Pd₂AuTl (space group I4/mmm) | r²SCAN | calculated bandgap energy 0.00 eV
Ga₄P₃SCl (space group Pmn2₁) | HSE06 with spin-orbit coupling | calculated bandgap energy 2.55 eV
NaGeIO₆ (space group P312) | DD-r2SCANH with spin-orbit coupling | calculated bandgap energy 6.37 eV
BCN (space group Imm2) | r2SCAN+rVV10 | calculated bandgap energy 0.85 eV
Sb₂O₃(TeO₃) (space group P2₁) | HSE06 | calculated bandgap energy 3.51 eV
Nb₂PH₂ (space group P3̄m1) | r²SCAN | calculated bandgap energy 0.00 eV
Sn₂S₃ (space group R3̄) | r2SCAN+rVV10 | calculated bandgap energy 0.73 eV; vs experiment: Sn2S3 (Pnma): band gap = 1.14 eV (powder, optical measurement)
CsPdTe₂ (space group C2/m) | r2SCAN+rVV10 | calculated bandgap energy 0.76 eV
ThPt₂Be₂ (space group I4/mmm) | r²SCAN | calculated bandgap energy 0.00 eV
NH4OF5 (space group C2) | HSE06 | calculated bandgap energy 5.40 eV
LaPdP (space group P63/mmc) | r2SCAN+rVV10 | calculated bandgap energy 0.00 eV
Sc₂Cr₃Si₄ (space group Pnma), treated as non-magnetic | r²SCAN | calculated bandgap energy 0.00 eV